| Formula | Symmetry | Method | ΔE_f [eV per atom] | expt. |
|---|---|---|---|---|
| TlCrF4 | #123 | r2SCAN | -2.7 | - |
| ZnGeP2S6 | #143 | r²SCAN+D4 | -0.3 | - |
| BaYbIn2Pb2 | P-6m2 | r2SCAN | -0.6 | - |
| Y2Mo3Sn4 | #14 | r2SCAN | -0.2 | - |
| Ti2O3 | Pbcn | r2SCAN | -3.1 | Ti2O3 (R-3c): formation enthalpy = -1519.8 kJ/mol (298 K) |
| LiScB2C2 | Cmc21 | r2SCAN | -0.5 | - |
| BS | P-3m1 | r²SCAN+rVV10 | -0.5 | - |
| LuRhO3 perovskite | - | r2SCAN | -2.4 | formation enthalpy = -1180 kJ/mol (at 298 K, by a solid-electrolyte electrochemical cell) |
| Li2IrAu | #44 | r2SCAN | -0.2 | - |
| DyHgSn | #189 | r2SCAN | -0.5 | - |
| Sc16O21 | #2 | r2SCAN | -3.6 | - |
| sodium zinc orthosilicate (Na2ZnSiO4) | #7 | r²SCAN+rVV10 | -2.4 | - |
| NaZrS2 | #194 | PBE | -1.5 | - |
| Ti3C2 | Immm | PBEsol | -0.8 | - |
| ThHg2 | #191 | r2SCAN | -0.3 | - |
| NaAgSc2S4 | #166 | r2SCAN | -1.7 | - |
| antimony selenobromide (SbSeBr) | #62 | HSE06+D3 | -0.5 | - |
| strontium diazenide (SrN2) | #139 | r2SCAN | -0.7 | - |
| NaZnP | #129 | optB86b-vdW | -0.4 | - |
| KAg3S2 | P-3m1 | r²SCAN+rVV10 | -0.4 | - |
| LaCu6O | #63 | r²SCAN+rVV10 | -0.7 | - |
| Ca4NiAu | #26 | r2SCAN | -0.3 | - |
| KTi3NbO9 | Pmn21 | r2SCAN | -3.1 | - |
| Pd4Te3 | #221 | PBEsol | 0.0 | - |